* AlB2-type B2Ti, shear strain of +2.25% between the [1-100] and [11-20] directions: HSE06 hybrid DFT calculated E_gap 0.0 eV; vs experiment: unstrained B2Ti (P6/mmm): band gap = 0 eV (a metal, no gap)
* Cd4ZnS5 (I-4m2): DFT (PBEsol) (remark: doubtful) one-third of the trace of the high-frequency dielectric tensor 6.376, extinction coefficient at 589 nm 0.258, isotropically averaged refractive index n(λ → ∞) 2.525
* TiMn2Se6 (P-3m1), at 1 GPa: HSE06 hybrid DFT net magnetization 0.7 μB/atom
* Ba3Nb2TiO9 (P-3m1): MACE-MPA-0 (machine-learned potential) lowest zone-centre optic mode frequency (negative when imaginary) 85.36 cm^-1
* Hf3O8Zr (Amm2, orthorhombic): DFT (PBEsol) (remark: without LO-TO splitting) highest optical phonon frequency at Γ 674 cm^-1
* FeGe4La2Rh (Amm2, orthorhombic), +1.5% (010) biaxial strain: MACE-MPA-0 (machine-learned potential) energy relative to the unstrained structure 4.640 meV/atom, average in-plane stress (tensile positive) 2.368 GPa
* TaV2MoO6 (R3), +1.6% biaxial strain in the (0001) plane: DFT (PBEsol) (remark: doubtful) volume per atom 10 Å³ per atom
* hexagonal OZr: r2SCAN meta-GGA volume per atom 13 Å³ per atom; vs experiment: OZr (Fm-3m): volume = 12.33 Å³/atom (diffraction)
* In5RhSc (P4/mmm, tetragonal): DFT (PBEsol) reflectivity at 589 nm 58.53 %, n at 589 nm 3.389, extinction coefficient at 589 nm 3.664, n at 193 nm 0.747, extinction coefficient at 193 nm 2.237
* Ca2MgAg4Al3 (P-4m2), on the lattice of Ca2MgAg4Ga3: DFT (PBEsol) density of states within about 0.2 eV of the Fermi energy 0.475 states/eV per atom
* IrPd2 (I4/mmm, tetragonal): RPA@PBEsol (remark: doubtful: it includes the strain energy of another functional's geometry) heat of formation 0.1 eV atom⁻¹
* Cr2Nb3 (P4/mmm, tetragonal): PET-OMat-S (machine-learned potential) (remark: without LO-TO splitting) highest optical phonon frequency at Γ 271 cm^-1
* Ba4Br10Pb (I4/m, tetragonal): PET-OMat-S (machine-learned potential) volume per atom 38 Å³ per atom
* BeS5SeZn5 (P3m1, trigonal): PET-OMAD-S (machine-learned potential) modulus of rigidity (Hill average) 35.09 GPa, modulus of elasticity (Hill average) 91.24 GPa, c11 122.6 GPa, c12 55.89 GPa, c13 43.56 GPa, c33 154.3 GPa
* Mo2STe3 (P-3m1), P3m1 order with 14% unlike pairs: MS1 (remark: doubtful: it includes the strain energy of another functional's geometry) heat of formation -0.4 eV atom⁻¹
* Cd2S3Sn (P-3m1, trigonal): MACE-MPA-0 (machine-learned potential) (remark: without LO-TO splitting) highest optical phonon frequency at Γ 243 cm^-1